First-principles data

Task: estimate the HSE06 result for SrGaTaO5 [C2/c, No. 15].
Answer: computed VBM–CBM gap 5.25 eV

Q: What does HSE06 give for LiBiSn3Te5 [R3m, No. 160] (remark: without spin-orbit coupling)?
A: The computed VBM–CBM gap is 0.51 eV.

Q: What does HSE06 give for CaBe2Se3 [Cc]?
A: The computed VBM–CBM gap is 3.20 eV.

Task: estimate the r²SCAN0 result for K2NiF4-type Ca2SiO4 [I4/mmm, No. 139].
Answer: computed VBM–CBM gap 7.27 eV

Q: What does DD-RSH-CAM with spin-orbit coupling give for ZnTiNb2O8 [C2/c]?
A: The computed VBM–CBM gap is 5.48 eV.

Task: estimate the r²SCAN+rVV10 result for BaCeN2 [P63/mmc].
Answer: computed VBM–CBM gap 0.89 eV

Task: estimate the HSE06 result for Pb(OH)I [Pnma, No. 62].
Answer: computed VBM–CBM gap 3.68 eV

Task: estimate the TASK result for Cu2CdSnTeSe3 [Cm, No. 8].
Answer: computed VBM–CBM gap 0.30 eV

Q: What does r2SCAN give for Pt2AlO6 [P4_2/mnm, No. 136]?
A: The computed VBM–CBM gap is 0.00 eV.

Q: What does HSE06 give for LiGeNbO5 [Pnma, No. 62]?
A: The computed VBM–CBM gap is 5.25 eV.

Task: estimate the HSE06 result for In2V2O7 [C2/m, No. 12].
Answer: computed VBM–CBM gap 2.08 eV

Q: What does HSE06 give for hexagonal CaAl2O4?
A: The computed VBM–CBM gap is 5.99 eV.

Task: estimate the r²SCANh result for LiNb2O5 [Cmcm].
Answer: computed VBM–CBM gap 0.66 eV

Task: estimate the r2SCAN result for Mn2FeGe [F-43m, No. 216].
Answer: computed VBM–CBM gap 0.00 eV

Task: estimate the HSE06 result for 4H-ZnS.
Answer: computed VBM–CBM gap 3.32 eV
As measured, ZnS (P63mc) has a band gap of 3.85 eV (4H).

Q: What does r2SCAN give for FeIrO4 [I4_1md, No. 109]?
A: The computed VBM–CBM gap is 0.00 eV.

Task: estimate the HSE06 result for CuSe3Br [Pmna, No. 53].
Answer: computed VBM–CBM gap 1.83 eV
When CuSe3Br (phase not stated) is measured, the optical gap is 2.0 eV (single crystal, 298 K, approximate value, spectral reflectance).

Task: estimate the r²SCANh result for MgHg2O3 [Cmc21].
Answer: computed VBM–CBM gap 0.63 eV

Task: estimate the HSE06 result for NaCuZrSe3 [Pnma, No. 62].
Answer: computed VBM–CBM gap 1.04 eV
When it is measured, the optical gap is 1.0 eV (at an unstated temperature, by diffuse reflectance, on a powder).

Task: estimate the HSE06 result for WSeCl3 [C2/m].
Answer: computed VBM–CBM gap 2.42 eV

Q: What does r²SCANh give for Cr2SiO4 [Fddd]?
A: The computed VBM–CBM gap is 3.54 eV.

Task: estimate the HSE06 result for Ca3MgSe4 [Cmmm, No. 65].
Answer: computed VBM–CBM gap 3.11 eV

Q: What does HSE06 give for BiTiNbO6 [P1, No. 1]?
A: The computed VBM–CBM gap is 3.84 eV.

Q: What does r2SCAN give for CaPtCd [Pnma]?
A: The computed VBM–CBM gap is 0.00 eV.